| compound | symmetry | system | theory | remark | result | measured |
|---|---|---|---|---|---|---|
| cuprite Cu₂O | - | -1.5% uniaxial strain along [001] | MACE-MPA-0+D3(BJ) (machine-learned potential) | - | strain-induced change in total energy 0.273 meV/atom; applied uniaxial stress (σ > 0 for tension) -0.453 GPa | - |
| ordered Ga₀.₄Al₀.₆As | I-4m2, tetragonal | -1.6% biaxial strain in the (001) plane | r2SCAN+D3(BJ) | - | cell volume per atom 22.1 Å³/atom | - |
| ordered W₀.₅Mo₀.₅O₃ | Fm-3m, cubic | +1.2% biaxial strain in the (001) plane | DFT-r2SCAN | - | calculated density 5.559 g/cc; average nearest-neighbor distance 1.892 Å; minimum first-shell coordination distance d_min of Mo 1.863 Å; longest Mo–neighbour distance in the first coordination sphere 1.936 Å; εzz (z normal to the (001) plane) -0.181 % | - |
| MoSSe | - | sheet | DFT-r2SCAN | - | mean in-plane stiffness (2D Young's modulus) 120.7 N/m | - |
| PbSnSSe | Pmm2, orthorhombic | - | DFT-PBE | - | cell volume per atom 28.3 Å³/atom | - |
| MoAlGe | P3₂12, trigonal | +2.4% biaxial strain in the (0001) plane | DFT-PBEsol | - | DOS near EF (about ±0.2 eV) 0.584 states/eV per atom; strain-induced change in total energy 18.26 meV/atom; mean biaxial stress (tension positive) 7.864 GPa | - |
| V₃MoO₆ | R3, rhombohedral | +1.6% biaxial strain in the (0001) plane | DFT-PBEsol | - | cell volume per atom 9.8 Å³/atom | - |
| rutile FeF2 | P42/mnm | - | DFT-PBE | doubtful: it relaxed to a cell whose proportions differ from the given one's by over 8% | cell volume per atom 12.6 Å³/atom | volume 12.16 Å³/atom (diffraction) |